CuAlSeS (I2$_1$2$_1$2$_1$) was studied in r2SCAN, where its mass per unit volume equals 4.20 g/cc, its energy above the convex hull of competing phases equals 9 meV per atom and its atomization energy per atom equals 4.10 eV/atom.
Within r²SCAN+rVV10, cubic Cs2NaBiBr6 (Fm-3m) is found to have a mass per unit volume of 4.46 g/cc, an energy above the convex hull of competing phases of 8 meV per atom and an atomization energy per atom of 2.97 eV/atom.
B3 argentous fluoride was studied in r2SCAN, where its V/N equals 19 Å3/atom. Measurements on AgF (Fm-3m) find a volume of 14.89 Å³/atom (diffraction).
ZnMoO$_4$ (zinc molybdenum oxide) (I$\bar{4}$) (no spin) was studied in r2SCAN, where its V/N equals 25 Å3/atom. As measured, ZnMoO4 (P-1) has a volume of 14.27 Å³/atom (diffraction).
perovskite mercury titanate (R$\bar{3}$c) was studied in r²SCAN, of the electrons alone, at long wavelengths, where its RI equals 2.758 and its Δn equals 0.127.
Rb$_2$BaTa$_2$O$_7$ (I4/mmm) was studied in r2SCAN, where its E$_{form}$ equals -3.0 eV/atom.
CaSn$_2$Ge$_3$Te$_6$ (Pm) was studied in rev-vdW-DF2, where its E$_{form}$ equals -0.4 eV/atom.
LiAsF$_6$ (lithium hexafluoroarsenate(V)) (Fm$\bar{3}$m) was studied in r2SCAN, where its E$_{form}$ equals -2.6 eV/atom.
Cs3KAu4 (Im-3m) was studied in r²SCAN+rVV10, where its mass per unit volume equals 7.24 g/cc, its energy above the convex hull of competing phases equals 35 meV per atom and its atomization energy per atom equals 2.59 eV/atom.
Within r²SCAN+rVV10, Ge$_2$P$_2$S$_6$ (Pc) is found to have an E$_{form}$ of -0.3 eV/atom.
Within r2SCAN, Hg2Zn2(SO4)3 (C2/c) is found to have a calculated min. direct gap of 3.28 eV.
CdI2-type titanium(IV) telluride was studied in r²SCAN+rVV10, where its energy cost of exfoliation per unit area (ΔE$_{exf}$) equals 22.2 meV/Å^2.
Within r2SCAN, Y3PS3 (I4132) is found to have a net magnetic moment μ of 0.0 Bohr magnetons per atom.
Within r²SCAN+rVV10, SrPbI$_4$ (P2/c) is found to have a static dielectric constant κ of 12.
AuAlGeSe$_4$ (I$\bar{4}$) was studied in r2SCAN, where its E$_{form}$ equals -0.5 eV/atom.
Tl2Se3Cl2 (C2) was studied in r²SCAN+rVV10, where its bulk modulus K equals 18 GPa.